Ta2Au (P-1) was studied in r²SCAN, where its V/N equals 17.8 Å³ per atom.
Within GGA-PBEsol, Co2PtAl4 (C2/m) is found to have a V/N of 13.4 Å³ per atom.
Within r2SCAN+D3(BJ)-ATM, KNaC2 (Pnma) is found to have a V/N of 18.8 Å³ per atom.
Experimentally, TiS (P63/mmc) has a volume of 15.18 Å³/atom (diffraction). NiAs-type titanium monosulphide was studied in GGA-PBEsol, where its V/N equals 14.3 Å³ per atom.
Within GGA-PBEsol, SnGe5Se3TeS2 (Cm) is found to have a V/N of 22.5 Å³ per atom.
Within GGA-PBEsol, CdNi3O4 (Pm-3n) is found to have a V/N of 9.8 Å³ per atom.
Within HSE06+D3, InSbSe (Pm) is found to have a V/N of 34.0 Å³ per atom.
CuAgMnSiS4 (I-4) was studied in GGA-PBEsol, where its V/N equals 19.1 Å³ per atom.